1. trigonal Ag3K2BH4 in P3: r²SCAN magnetic moment per atom 0.0 μB per atom
2. monoclinic MoCs2O2S2 in C2/c: HSE06 calculated direct band gap 3.26 eV
3. orthorhombic K2N4O3 in Amm2: r²SCAN ρ 2.15 g/cm3, signed distance to the hull of all other phases (positive above) 111 meV/atom, atomization energy per atom 3.89 eV atom⁻¹
4. nitronium nitrate (nitrogen(V) oxide): r2SCAN+D4 ρ 2.21 g/cm3, signed distance to the hull of all other phases (positive above) 37 meV/atom; vs observed: density 2000 kg/m³, or 2 g/cm³ (solid, 298 K)
5. PtCdIn in P4/nmm: PBE heat of formation -0.4 eV atom⁻¹
6. tetragonal CuKTe2 in P4/nmm: r2SCAN+rVV10 lowest Γ-point optical vibrational wavenumber 24 cm^-1, maximum zone-center phonon frequency without the nonanalytic correction 161 cm^-1
7. Co3NbO6 in R3: r2SCAN+rVV10 ρ 6.12 g/cm3, atomization energy per atom 5.67 eV atom⁻¹
8. wurtz-stannite CdLi2GeO4: PBE magnetic moment per atom 0.0 μB per atom
9. monoclinic Cs2TeSe3 in Cm: HSE06 calculated band-gap energy 2.6 eV
10. monoclinic CuLu2LiTe4 in P2_1/m: r2SCAN+rVV10, averaged at 300 K ⟨m_h*⟩ 0.50 m₀
11. monoclinic GaBiO3 in Pm: r²SCAN heat of formation -1.7 eV atom⁻¹
12. rhombohedral calcium titanium trioxide in R3c, gap: HSE06: the Bethe-Salpeter equation (on r2SCAN's bands) BSE-calculated electron–hole binding energy of the lowest-lying spin-singlet exciton 0.686 eV, splitting between the lowest singlet and the lowest bright exciton 228 meV, splitting between the lowest singlet and the first non-dark singlet 0.000 meV, energy of the lowest singlet exciton relative to the lowest triplet 108.2 meV
13. RbCuTeO3 in P21/m: r²SCAN ρ 4.62 g/cm3, atomization energy per atom 3.75 eV atom⁻¹
14. Y5NiPb3 in P63/mcm: PBEsol, at 300 K with vibrations PBEsol volume at 300 K including vibrational effects 26.36 Å³/atom
15. YOBr2 in C2/m: r2SCAN+rVV10 ρ 4.71 g/cm3, signed distance to the hull of all other phases (positive above) 26 meV/atom, atomization energy per atom 4.96 eV atom⁻¹
16. Na3AsS4 in P-421c: r2SCAN, of the electrons alone, at long wavelengths index of refraction (n) 2.038, n_max − n_min 0.013
17. tetragonal Zr2CN in P4/mmm: r²SCAN phonon-limited resistivity at 300 K along the most conductive direction (r2SCAN) 12.82 μΩ-cm, resistivity anisotropy ρ_max/ρ_min (r2SCAN) 1.19, phonon contribution to the resistivity at 77 K (Ziman formula, r2SCAN meta-GGA) 1.02 μΩ-cm, temperature coefficient of the phonon-limited resistivity at 300 K in r2SCAN 0.47 % per K, Drude momentum relaxation time at T = 300 K calculated with r²SCAN 8.9 fs, r2SCAN plasma frequency 6.18 eV
18. rhombohedral MoSc2O6 in R3: r2SCAN+rVV10 magnetic moment per atom 0.0 μB per atom
19. rhombohedral MgPb2TeO6 in R-3: a calculation of effective masses (r2SCAN on HSE06's structure, without spin-orbit coupling) minimum eigenvalue of the hole effective-mass tensor 0.95 m₀, maximum eigenvalue of the hole effective-mass tensor 1.89 m₀, separation ΔE between the top valence band and the next lower band at the hole band edge 0.54 eV, minimum energy separation to the next conduction band for states near the CBM 3.47 eV, minimum energy spacing between the highest and second-highest valence bands near the band edge 0.23 eV, absolute CBM offset between spin channels 0.00 eV
20. tetragonal Lu2BC2 in I4/mmm, wavelength: 633, thickness: 10: PBE C* 6, solar-weighted absorptance of a planar surface 58 %, daylight transmission through a film of thickness 10 nm 44 %, width of the spectral range with hyperbolic behavior 0.00 eV
21. perovskite KZnF3 in Pm-3m: r2SCAN+rVV10 ρ 4.10 g/cm3, signed distance to the hull of all other phases (positive above) -25 meV/atom, atomization energy per atom 3.93 eV atom⁻¹; vs observed: density 4.02 g/cm³ (perovskite)
22. YAgHg in P-6m2: r2SCAN+rVV10 calculated band-gap energy 0.0 eV
23. rhombohedral RhLiS2 in R-3m: r²SCAN ρ 4.54 g/cm3, signed distance to the hull of all other phases (positive above) 47 meV/atom, atomization energy per atom 4.16 eV atom⁻¹
24. tetragonal Th2As3S in P4mm: r²SCAN cell volume per atom 23 Å³/atom
25. rhombohedral AuSb6 in R-3: r²SCAN heat of formation 0.0 eV atom⁻¹
26. monoclinic ZnTl2I4 in P2_1: r²SCAN cell volume per atom 41 Å³/atom; vs observed: volume 38.66 Å³/atom (diffraction)
27. tetragonal Bi2Ir2Cs in I4/mmm: r²SCAN magnetic moment per atom 0.0 μB per atom
28. cubic PbTlMgNa in F-43m: r²SCAN magnetic moment per atom 0.0 μB per atom
29. tetragonal PdMgSr in P4/nmm: r²SCAN width of the spectral range with hyperbolic behavior 0.00 eV, C* 13, CIE 1976 lightness (L*) 83, red–green coordinate a* 5, CIE 1976 colour parameter b* 12, smallest principal value of ħω_p 2.84 eV
30. monoclinic tungsten(IV) selenide in C2/m: r2SCAN+rVV10 heat of formation -0.5 eV atom⁻¹; vs observed: WSe2 (P63/mmc): formation enthalpy -190 kJ/mol (at 298 K)
31. monoclinic thallous dichromate in C2/c: an optimally tuned hybrid (PBE-based) optimally tuned short-range exact-exchange fraction 53.0 %, mean-square spread of the Wannier orbital chosen for optimal tuning 2.51 Å²
32. tetragonal Hg3I in I4/mmm: r2SCAN+rVV10, for the best-conducting or the mean polarisation threshold energy for interband transitions to give ε″ = 1 (most conductive or averaged polarisation) 0.41 eV